Simulation summary

1. ZrTi3N4 in R-3m: GGA-PBEsol density of states within about 0.2 eV of the Fermi energy 0.406 states/eV per atom
2. Fe3NiB2 in Cmcm: PET-OMat-S (machine-learned potential) bulk modulus K 231 GPa
3. MgNi₄S₆ in R3̄: WC density of states within about 0.4 eV of the Fermi energy 0.606 states/eV per atom
4. Y6ScInN8 in R-3m, -3% biaxial strain in the (10-10) plane: GGA-PBEsol strain-induced change in total energy 31.47 meV per atom, mean biaxial stress (tension positive) -12.71 GPa
5. InAlAs₂ in P4̄m2, in the InAlP₂ lattice: GW (G0W0@PBE) theoretical smallest valence-to-conduction band gap at the same k-point 2.110 eV
6. Ga₃As₂Sb in P3m1: MACE-MPA-0 (machine-learned potential) bulk modulus K 52 GPa
7. rutile GeO₂ in P4₂/mnm: rigid-ion Morse (force field) bulk modulus K 281 GPa; vs observed: bulk modulus 258 GPa (rutile, K' fixed at 7)
8. Sc₃Al₂N₅ in R3̄m, ε_[112̄0] = -0.75%, uniaxial: GGA-PBE strain-induced change in total energy 0.719 meV per atom, stress along the uniaxial loading direction (positive for tension) -2.793 GPa
9. V₅B₂Si in I4/mcm, -2% (001) biaxial strain: AM05 cell volume per atom 10.6 A^3/atom; vs observed: unstrained V5B2Si (I4/mcm): volume 11.38 Å³/atom (diffraction)
10. InTe, 2D sheet, under an in-plane biaxial strain of -1%: PET-OMAD-S (machine-learned potential) softest optical mode frequency at q = 0 (negative if unstable) 28.70 cm⁻¹
11. Ge₃SiO₈ in P2/m: CHGNet 0.3.0+D3(BJ) (machine-learned potential) cell volume per atom 9.1 A^3/atom
12. BaSnHf₂O₆ in P4/mmm: GGA-PBEsol cell volume per atom 14.2 A^3/atom